Calculated properties

According to TM, a neutral phosphorus antisite on the gold site (4-fold site) in Au₄GeP₁₀ in R3m, #160 (30-atom simulation cell, with respect to the elemental phases) (remark: doubtful: it includes the strain energy of another functional's geometry) has a defect formation energy of 2.86 eV.

At the HSEsol level, manganese replacing indium in wurtzite indium mononitride in P6₃mc, #186 (x_Mn = 6.25%) shows a calculated gap between filled and empty levels of 0.485 eV, a net spin moment of the cell of 4 μB and a largest spin moment on one atom of 3.544 μB.

At the PBE0-1/3 level, lutetium replacing actinium in AcOPZn in R3̄m, #166 (1 out of 8) shows a calculated widest gap near the Fermi level of 3.051 eV and a calculated gap between filled and empty levels of 3.051 eV.

At the DFT-HSE06 level, Cd₂HgTe₄Zn in P1, #1 shows a volume of 33.7 Å³ per atom.

According to r2SCAN+D3(BJ)-ATM, a neutral bromine vacancy (site 1 of 2) in Br₅Cs₂FRe in I4mm, #107 (periodic cell with 36 atoms) (remark: not the ground state) has a net spin moment of the cell of 13 μB and a largest spin moment on one atom of 2.255 μB.

According to DFT-PBEsol, Zn substituting for Pd (site 1 of 5) in NbPd14Ag in P4/mmm (1 in 28) has a substitution energy of -1.17 eV.

Experiment gives Co (α) a saturation moment per atom of 1.71 μB. At the DFT (LDA) level, cobalt metal in P6/mmm, #191 shows a net moment of 1.57 μB per atom.

In the lab, bulk BiCsS2 (β, CsSbS2 type, P21/c) shows a band gap of 1.43 eV. According to DFT-PBEsol, the β-BiCsS₂(001) surface (3.6-Å-thick slab) has a calculated smallest direct gap of 2.171 eV.

At the WC level, the GaTi₃(111) surface in Pm3̄m, #221 (9.2-Å-thick slab) (remark: doubtful: it includes the strain energy of another functional's geometry) shows a surface energy of 2.12 J/m².

According to MACE-MPA-0 (machine-learned potential), Co2AgCu in I4/mmm has a volume of 13.0 Å³ per atom.

At the HSEsol level, the (001) surface of FeAl3 in P42/mnm (15.7 Å film) shows an ionization potential of 4.07 eV.

According to DFT-HSE06, Al substituting for Ga (5-fold site) in Ba2Zn4Ga3Ge in C222 (1 in 9) has a substitution energy of 0.38 eV.

At the HISS level, sulfur replacing oxygen (next to 2 Cd and 2 Zn) in ordered Cd₀.₂Zn₀.₈O in Imm2, #44 (1 out of 15) shows a calculated widest gap near the Fermi level of 2.652 eV and a calculated gap between filled and empty levels of 2.652 eV.

Experimentally, CuC4NH3I (P-1) has a band gap of 2.28 eV (powder, diffuse reflectance). At the mBEEF level, CuC₄NH₃I in P1̄, #2 shows a calculated smallest direct gap of 1.024 eV.

According to DFT-PBEsol, a neutral zirconium vacancy (14-fold site) in OZr₄ in R3̄, #148 (periodic cell with 30 atoms) has a density of states within about 0.4 eV of the Fermi level of 0.792 states/eV per atom.

According to MACE-MPA-0 (machine-learned potential), a neutral P vacancy (site 2 of 2) in In8N3P2As3 in Pm (32-atom cell, from the pure elements) has a defect formation energy of 1.17 eV.

At the DFT-PBEsol level, a neutral nitrogen vacancy (site 2 of 3) in C₃CsN₃NiS₃ in P2₁/c, #14 (periodic cell with 44 atoms) (remark: doubtful) shows a net spin moment of the cell of 5 μB and a largest spin moment on one atom of 1.420 μB.

According to DFT-r2SCAN, a neutral W vacancy (site 3 of 7) in Ta4NbW11 in P-4m2 (32-atom cell, from the pure elements) has a defect formation energy of 5.02 eV.

According to PET-OMat-S (machine-learned potential), Tl substituting for In in K2NaInBr4 in P2/m (1 in 4) has a substitution energy of -0.42 eV.

According to DFT-r2SCAN, zinc replacing gallium in MAX-phase niobium gallium carbide (1 out of 8) has a substitution energy of 0.59 eV.

At the DFT (LDA) level, Pd₃Pt₁₂V in P4/mmm, #123 (remark: doubtful: it includes the strain energy of another functional's geometry) shows an energy of formation of -0.14 eV per atom.

At the DFT-HSE06 level, the C₂Nb₃P₂Ti(112̄0) surface in P3m1, #156 (4.9-Å-thick slab) shows a density of states within about 0.2 eV of the Fermi level of 0.329 states/eV per atom.

At the rev-vdW-DF2 level, nitrogen replacing sulfur in CaPd₃S₄ in Pm3̄n, #223 (1 out of 16) (remark: doubtful: the moment doesn't fit the electron count, so bands are partly filled on this k-mesh) shows a net spin moment of the cell of 0.878 μB and a largest spin moment on one atom of 0.377 μB.

At the DFT-r2SCAN level, cadmium replacing sodium in H₄MgNa₂O₁₀Se₂ in P1̄, #2 (1 out of 4) shows a net spin moment of the cell of 1 μB and a largest spin moment on one atom of 0.409 μB.